{"formula": "ordered Hf0.75Ti0.25O2", "sg": "#215", "xc": "r²SCAN", "volume [Å³ per atom]": 10.7}
{"formula": "InGa3Al2N6", "sg": "#6", "case": "+2% axial strain in the [010] direction", "xc": "GGA-PBEsol", "volume [Å³ per atom]": 11.8}
{"formula": "In3Al2BN6", "sg": "Cm", "case": "on the lattice of Ga3Al2BN6", "xc": "optB88-vdW", "theoretical band gap [eV]": 1.60}
{"formula": "Zr3VCN3", "sg": "Amm2", "xc": "SCAN", "remark": "doubtful", "volume [Å³ per atom]": 11.6}
{"formula": "ordered CGe0.5Si0.5", "sg": "#12", "xc": "GFN1-xTB (tight binding)", "density of states within about 0.2 eV of the Fermi level [states/eV per atom]": 0.205}
{"formula": "Ni2NCl", "sg": "#77", "xc": "SevenNet-l3i5 (machine-learned potential)", "shear modulus (Hill average) [GPa]": 24.67, "Young's modulus (Hill average) [GPa]": 68.62, "elastic constant C11 [GPa]": 183.6, "elastic constant C12 [GPa]": 66.89, "elastic constant C13 [GPa]": 82.62, "elastic constant C33 [GPa]": 123.8}
{"formula": "ordered Cd0.5Zn0.5S", "sg": "#156", "case": "constrained to the CdZnSe2 lattice", "xc": "MACE-MPA-0 (machine-learned potential)", "bulk modulus [GPa]": 25}
{"formula": "Hf2CN", "sg": "#166", "case": "+3% biaxial strain parallel to (11-20)", "xc": "r²SCAN", "lattice constant c [Å]": 16.34, "density [g/cm³]": 12.69, "mean distance to the nearest neighbour [Å]": 2.300, "shortest distance from C to its first shell of neighbours [Å]": 2.293, "longest distance from C to its first shell of neighbours [Å]": 2.328, "strain normal to the (11-20) plane [%]": -1.397}
{"formula": "CdZnTe2", "sg": "P3m1", "case": "-3% uniaxial strain along [11-20], other dimensions held", "xc": "GGA-PBE", "lowest optical phonon at the zone centre (negative if imaginary) [cm⁻¹]": 29.19}
{"formula": "Ba2H3NO6", "sg": "#189", "xc": "HSE06@PBE", "theoretical smallest direct gap [eV]": 4.707}
{"formula": "SnZrS2Te2", "sg": "P-6m2", "xc": "rVV10", "density [g/cm³]": 5.399, "mean distance to the nearest neighbour [Å]": 2.837, "lattice constant a [Å]": 3.828, "lattice constant c [Å]": 12.82, "mean distance from the Sn site to its 6 nearest neighbours [Å]": 2.751}
{"formula": "ordered AlAs0.75Sb0.25", "sg": "#160", "case": "-1% biaxial strain parallel to (0001)", "xc": "PET-OMAD-S (machine-learned potential)", "energy relative to the unstrained cell [meV/atom]": 1.971, "mean in-plane stress, positive in tension [GPa]": -1.314}
{"formula": "ordered YSc0.5In0.25Ga0.25N2", "sg": "#6", "xc": "PET-OMat-S (machine-learned potential)", "formation energy [eV per atom]": -1.30}
{"formula": "TaC", "sg": "P63/mmc", "case": "started as NiAs type", "xc": "DFT-LDA", "density [g/cm³]": 14.16, "mean distance to the nearest neighbour [Å]": 2.249, "lattice constant a [Å]": 3.086, "lattice constant c [Å]": 5.489, "shortest distance from Ta to another atom [Å]": 2.249, "lab value": "TaC (NaCl type, Fm-3m): density 14.53 g/cm³ (theoretical (from lattice))"}
{"formula": "α-quartz SiO2", "xc": "r²SCAN", "theoretical smallest direct gap [eV]": 6.836, "lab value": "SiO2 (P42/mnm): optical gap 8.75 eV (single crystal, 290 K, optical absorption threshold)"}
{"formula": "W3MoSe8", "sg": "Pmm2", "case": "+1.5% biaxial strain in the (010) plane, other dimensions held", "xc": "vdW-DF", "remark": "doubtful", "electron effective mass [electron masses]": 0.76}